Computed values

SrHfO₃ in Pnma
functional: hybrid DFT (HSE06)
calculated smallest direct gap: 5.86 eV
calculated fundamental gap including spin–orbit effects: 5.75 eV
expt.: SrHfO3 (Pnma): band gap 6.1 eV (film, spectroscopic ellipsometry)

Cs₃SrBiZrTe₃ in P-1
functional: hybrid DFT (HSE06)
calculated energy band gap: 1.8 eV

HfGeSi in Cmcm
functional: phonons alone in r2SCAN, at 300 K
r2SCAN electron mean free path at 300 K: 11.7 nm

Cs₂NaAs₃O₉ in P2₁3
functional: DFT (r2SCAN)
heat of formation: -1.6 eV atom⁻¹

ScZr2B4N in R3m
functional: DFT (r2SCAN)
heat of formation: -1.3 eV atom⁻¹

Fe₄O₅ in P2₁
functional: r2SCAN+U
volume: 10 Å³ per atom
expt.: Fe4O5 (Cmcm): volume 9.94 Å³/atom (diffraction)

NaBa2InTe3 in R3m
functional: r2SCAN+rVV10
modulus of elasticity in shear: 9 GPa
Young's modulus (Y): 23 GPa

Sn3Sb4 in R-3m
functional: vdW-DF3-opt2
magnetic moment: 0.0 μB per atom

CaIn₂SnN₄ in I-42m
functional: DFT (r2SCAN)
calculated density: 5.75 g cm⁻³
decomposition energy ΔE_d (compound minus competing phases): 63 meV per atom
energy of cohesion: 3.96 eV atom⁻¹

BaVO3 in P63/mmc
functional: DFT (r2SCAN)
calculated density: 6.05 g cm⁻³
decomposition energy ΔE_d (compound minus competing phases): 56 meV per atom
energy of cohesion: 6.02 eV atom⁻¹
electronic DOS g(E_F): 0.24 per eV per atom

MgAlB₄ in Immm, (112) surface plane
functional: DFT (r2SCAN)
surface energy per unit area: 2.1 J/m^2

Mg₄GaB₄N in P-3m1, spin-orbit: if heavy
functional: phonons alone in r2SCAN, at 300 K
ρ_ph(300 K): 39.43 micro-ohm cm
electron MFP at 300 K (r²SCAN, incl. SOC correction if any): 4.0 nm

monoclinic Y₂O₃ in C2/m
functional: hybrid DFT (HSE06)
calculated energy band gap: 5.6 eV
expt.: Y2O3 (cubic, Ia-3): band gap 5.6 eV

Fe₃Co₉Si₄ in P6₃/mmc
functional: DFT (r2SCAN)
heat of formation: -0.2 eV atom⁻¹

Ni₄VO₄(PO₄)F₂ in P2₁
functional: r2SCAN+U
modulus of elasticity in shear: 43 GPa
Young's modulus (Y): 111 GPa

KBa3Bi4O12 in P-42m
functional: r2SCAN+rVV10
volume: 16 Å³ per atom

CsRb3(SeH)2I2 in R-3m
functional: r2SCAN+rVV10
modulus of elasticity in shear: 5 GPa
Young's modulus (Y): 14 GPa

Li₃TaTe₄ in I-42m
functional: hybrid DFT (HSE06)
calculated smallest direct gap: 2.47 eV

CaNiN in P42/mmc, (102) surface, no spin
functional: DFT (r2SCAN)
surface energy per unit area: 1.5 J/m^2

Ti₂Ta₂C₃Cl₂ in P-3m1
functional: DFT (LDA)
calculated density: 8.10 g cm⁻³
decomposition energy ΔE_d (compound minus competing phases): -2 meV per atom
electronic DOS g(E_F): 0.35 per eV per atom

ordered Na₀.₂Li₀.₈F in C2/m
functional: r2SCAN, harmonic
r2SCAN-calculated lowest optical vibrational frequency at Γ (minus sign for imaginary modes): 133 cm⁻¹
r2SCAN wavenumber of the highest optical mode at Γ excluding the non-analytical term: 531 cm⁻¹
lowest cell-doubling phonon frequency (r2SCAN, negative if imaginary): 85 cm⁻¹
softest unstable phonon frequency calculated with the r2SCAN functional (negative, or 0 if there is none): 0 cm⁻¹
ω_max (r2SCAN): 621 cm⁻¹
r²SCAN mean phonon frequency: 303 cm⁻¹

ordered Ga₀.₅Al₀.₅Sb in P-4m2
functional: HSEsol
calculated smallest direct gap: 1.24 eV
calculated fundamental gap including spin–orbit effects: 0.82 eV
calculated density: 4.97 g cm⁻³
decomposition energy ΔE_d (compound minus competing phases): 4 meV per atom

Li2InAlSi2 in I-42d
functional: G0W0@r2SCAN (with r2SCAN's spin-orbit coupling added)
calculated lowest direct G₀W₀ quasiparticle gap including SOC: 0.65 eV
calculated E_g,dir − E_g (G0W0+SOC): 0.00 eV

Ti3P-type Ta₃Ge, gap: HSE06
functional: Meep, on PBEsol
mask ΔBF between two pitches: 5.9 nm
image contrast of the mask's dense lines: 95.3 %